First-principles data

* Ba3Lu4O9 (R3): HSE06 hybrid DFT mean atomic volume 16 Å^3/atom [experimental value: volume 16.24 Å³/atom (diffraction)]
* KTP-type KSnO₅As: r2SCAN meta-GGA mean atomic volume 16 Å^3/atom